{"formula": "Ga1 In1 Se1 Te1", "sg": "Cm", "case": "-1.5% biaxial strain in the (100) plane", "xc": "MACE-MPA-0 (machine-learned potential)", "energy difference ΔE with respect to the unstrained lattice [meV atom⁻¹]": 3.574, "mean in-plane stress σ_∥ (positive = tensile) [GPa]": -1.507}
{"formula": "InAgO", "sg": "Cmme", "xc": "PBE", "average DOS within approximately ±0.4 eV of the Fermi level [states/eV per atom]": 0.128}
{"formula": "Al1 As2 Ga2 Sb1", "sg": "P3m1", "case": "+1.5% uniaxial strain along [11-20]", "xc": "PET-OMat-S (machine-learned potential)", "average volume per atom [Å³/atom]": 25.9}
{"formula": "GeTi3C3Sn", "sg": "P3m1", "case": "on the lattice of GeNb3C3Sn", "xc": "rVV10", "average DOS within approximately ±0.2 eV of the Fermi level [states/eV per atom]": 0.412}
{"formula": "InGa2Sb3", "sg": "P3m1", "case": "at 1.5 GPa", "xc": "r2SCAN", "average volume per atom [Å³/atom]": 30.1}
{"formula": "vacancy-ordered double perovskite Cs2PtCl6", "sg": "Fm-3m", "case": "+0.5% uniaxial strain along [111]", "xc": "PBEsol", "static dielectric constant ε_0": 5.6}
{"formula": "Se1 Te1 W1", "case": "2D sheet, +1.5% uniaxial strain along a shortest lattice vector", "xc": "HSE06@PBE", "calculated bandgap energy [eV]": 1.89}
{"formula": "lead tin sulfide PbSnS2", "case": "2D sheet, -0.75% biaxial strain in its plane", "xc": "HSE06@PBE", "calculated lowest direct band-gap energy E_dir [eV]": 1.964}
{"formula": "Al4 S1 Se3", "sg": "P3m1", "xc": "PET-OMAD-S+D3(BJ) (machine-learned potential)", "average volume per atom [Å³/atom]": 22.5}
{"formula": "copper vanadium oxide CuV3O7", "sg": "R-3", "xc": "PBE+U", "magnetization M [μB/atom]": 0.18}
{"formula": "scandium gallium aluminum oxide Sc2GaAlO6", "sg": "R3", "xc": "MACE-MPA-0 (machine-learned potential)", "C44 [GPa]": 83.16}
{"formula": "Y2C2IBr", "case": "sheet, +1.5% uniaxial strain in its plane, at right angles to a shortest lattice vector", "xc": "SevenNet-l3i5 (machine-learned potential)", "energy difference ΔE with respect to the unstrained lattice [meV atom⁻¹]": 0.647, "2D uniaxial stress σ (positive in tension) [N/m]": 0.584}
{"formula": "barium titanium manganese oxide Ba2TiMnO6", "sg": "P4/mmm", "xc": "PBE", "remark": "not the ground state", "ΔE_f [eV/atom]": -2.63}
{"formula": "manganese ditelluride (MnTe2)", "sg": "Pa-3", "xc": "PBE", "bulk modulus [GPa]": 47, "experiment": "bulk modulus = 32.4 GPa (pyrite)"}
{"formula": "rock salt hafnium mononitride", "xc": "r2SCAN", "bulk modulus [GPa]": 292, "experiment": "bulk modulus = 260 GPa"}
{"formula": "Fe1 O6 Sr2 Te1", "sg": "I4/m", "xc": "PBEsol", "average volume per atom [Å³/atom]": 12.7}
{"formula": "potassium fluoride (KF)", "sg": "Fm-3m", "xc": "PET-MAD-S 1.6 (machine-learned potential)", "remark": "without LO-TO splitting", "maximum zone-center phonon frequency (no LO-TO splitting) [cm-1]": 203, "experiment": "highest zone-centre phonon = 185.8 cm⁻¹"}
{"formula": "MgZnSn2O6", "sg": "R3", "xc": "r2SCAN", "direction-averaged hole mass m_h (harmonic mean) [mₑ]": 2.076}
{"formula": "sodium lithium oxide NaLi7O4", "sg": "P-43m", "xc": "PBE+D3", "calculated lowest direct band-gap energy E_dir [eV]": 4.451}
{"formula": "C3 Si2 Zr1", "sg": "P3m1", "xc": "rVV10", "ΔE_f [eV/atom]": 0.44}
{"formula": "boron phosphide (BP)", "sg": "R-3m", "xc": "PBE+D3", "bulk modulus [GPa]": 162, "experiment": "BP (zinc blende, F-43m): bulk modulus = 173 GPa (elastic measurements)"}
{"formula": "thulium terbium cobalt boride TmTb2Co7B2", "sg": "P63/mmc", "xc": "PBE", "a [Å]": 5.036, "c-axis lattice parameter [Å]": 14.19}
{"formula": "Cd3 Se2 Te1", "sg": "P-3m1", "xc": "PET-OMat-S (machine-learned potential)", "ΔE_f [eV/atom]": -0.40}
{"formula": "lithium thorium nitride Li2ThN2", "sg": "P-3", "xc": "PBEsol", "lowest zone-centre optic mode frequency (negative when imaginary) [cm-1]": 22.34, "⟨ε_∞⟩": 7.132, "orientationally averaged refractive index in the long-wavelength limit": 2.671, "birefringence Δn (n_e − n_o)": -0.399}
{"formula": "TiWO5", "sg": "Amm2", "case": "+2.4% biaxial strain in the (001) plane, other dimensions held", "xc": "PBE", "energy difference ΔE with respect to the unstrained lattice [meV atom⁻¹]": 24.18, "mean in-plane stress σ_∥ (positive = tensile) [GPa]": 11.81}
{"formula": "delta′-NbN", "sg": "P63/mmc", "case": "+1% biaxial strain in the (0001) plane, other dimensions held", "xc": "PBEsol", "remark": "without LO-TO splitting", "maximum zone-center phonon frequency (no LO-TO splitting) [cm-1]": 645}
{"formula": "rubidium silver cobalt oxide Rb2Ag4Co2O5", "sg": "P21/c", "xc": "PBE+U", "calculated E_CBM − E_VBM over the mesh k-points only (may exceed the true E_g, taken as 0 if below 0.1 eV) [eV]": 0.85}
{"formula": "RbLaS2", "sg": "R-3m", "case": "+1.2% biaxial strain in the (10-10) plane", "xc": "PBEsol", "lowest zone-centre optic mode frequency (negative when imaginary) [cm-1]": 64.31, "⟨ε_∞⟩": 4.782, "orientationally averaged refractive index in the long-wavelength limit": 2.187}
{"formula": "Fe2 Ge1 O4", "sg": "Fd-3m", "case": "-1.2% biaxial strain in the (110) plane", "xc": "MACE-MPA-0 (machine-learned potential)", "average volume per atom [Å³/atom]": 11.1, "experiment": "unstrained Fe2 Ge1 O4 (Fd-3m): volume = 10.63 Å³/atom (diffraction)"}
{"formula": "Ge1 O4 Si1", "sg": "C2", "case": "+1.6% biaxial strain in the (001) plane, other dimensions held", "xc": "PBE", "effective mass of electrons [mₑ]": 0.60}
{"formula": "magnesium zinc oxide Mg2Zn3O5", "sg": "Imm2", "case": "-2.25% biaxial strain in the (001) plane", "xc": "LDA", "average volume per atom [Å³/atom]": 11.4}
{"formula": "scandium aluminum gallium nitride ScAlGa2N4", "sg": "R3m", "case": "-0.8% biaxial strain in the (0001) plane", "xc": "vdW-DF", "average volume per atom [Å³/atom]": 10.1}